Q: What does PBE0 give for chalcopyrite lithium gallium telluride?
A: The atomic volume is 30 Å^3/atom.

Task: estimate the r2SCAN+rVV10 result for CaMg5Sb2As2 (space group P-3m1).
Answer: atomic volume 24 Å^3/atom

Q: What does r2SCAN meta-GGA give for γ-brass Au$_{5}$Cd$_{8}$?
A: The atomic volume is 19 Å^3/atom.

Q: What does r2SCAN+D4 give for rhombohedral bismuth triiodide?
A: The atomic volume is 44 Å^3/atom.
Experimentally, it has a volume of 42.23 Å³/atom (diffraction).

Task: estimate the r2SCAN+rVV10 result for CaY2Se4 (space group P2/m).
Answer: atomic volume 28 Å^3/atom

Task: estimate the DFT (PBEsol) result for CTi$_{3}$Zn (space group Pm$\bar{3}$m, #221).
Answer: atomic volume 14 Å^3/atom

Task: estimate the r2SCAN+rVV10 result for AlBiPo (space group R-3m).
Answer: atomic volume 35 Å^3/atom

Q: What does r2SCAN meta-GGA give for ClF$_{3}$H$_{3}$Rb (space group R3, #146)?
A: The atomic volume is 19 Å^3/atom.

Task: estimate the r2SCAN meta-GGA result for As$_{2}$SSc$_{3}$ (space group Immm, #71).
Answer: atomic volume 20 Å^3/atom

Task: estimate the r2SCAN meta-GGA result for ramsdellite TiO2 (space group Pnma).
Answer: atomic volume 11 Å^3/atom
Experimentally, it has a volume of 11.43 Å³/atom (diffraction).

Task: estimate the DFT (PBE) result for LiCu2Be3 (space group P6/mmm).
Answer: atomic volume 11 Å^3/atom

Task: estimate the r2SCAN meta-GGA result for FK$_{5}$Mo$_{4}$O$_{14}$ (space group C2/c, #15).
Answer: atomic volume 17 Å^3/atom
Experiment gives FK5Mo4O14 (C2/c) a volume of 16.63 Å³/atom (293 K, diffraction).

Q: What does HSE06 hybrid DFT give for rhombohedral AlBiO$_{3}$?
A: The atomic volume is 11 Å^3/atom.

Q: What does r2SCAN+rVV10 give for LaAuSb2 (space group P4/nmm)?
A: The atomic volume is 27 Å^3/atom.
As measured, it has a volume of 25.66 Å³/atom (diffraction).

Q: What does r2SCAN meta-GGA give for HgO$_{6}$Sr$_{2}$U (space group C2/m, #12)?
A: The atomic volume is 17 Å^3/atom.

Q: What does r2SCAN meta-GGA give for MgO$_{2}$Zn (space group Pna2$_{1}$, #33)?
A: The atomic volume is 12 Å^3/atom.

Task: estimate the r2SCAN+rVV10 result for CsI$_{2}$ (space group P4/mmm, #123) (no spin).
Answer: atomic volume 54 Å^3/atom

Q: What does r2SCAN meta-GGA give for BBrH$_{4}$Li$_{2}$ (space group Pna2$_{1}$, #33)?
A: The atomic volume is 12 Å^3/atom.

Task: estimate the r2SCAN meta-GGA result for BaGaSn$_{2}$Zn (space group I4mm, #107).
Answer: atomic volume 26 Å^3/atom

Q: What does r2SCAN meta-GGA give for Mo$_{3}$Ti$_{4}$Zn (space group R$\bar{3}$m, #166)?
A: The atomic volume is 16 Å^3/atom.

Q: What does DFT (PBEsol) give for Ga$_{2}$Na (space group Imma, #74)?
A: The atomic volume is 20 Å^3/atom.

Q: What does r2SCAN meta-GGA give for AgCl$_{3}$Mg (space group Cmcm, #63)?
A: The atomic volume is 21 Å^3/atom.

Q: What does r2SCAN meta-GGA give for Tm₄RhHg₂Zn (space group No. 139)?
A: The atomic volume is 22 Å^3/atom.

Q: What does r2SCAN meta-GGA give for Zr6PbBi (space group Pm-3)?
A: The atomic volume is 23 Å^3/atom.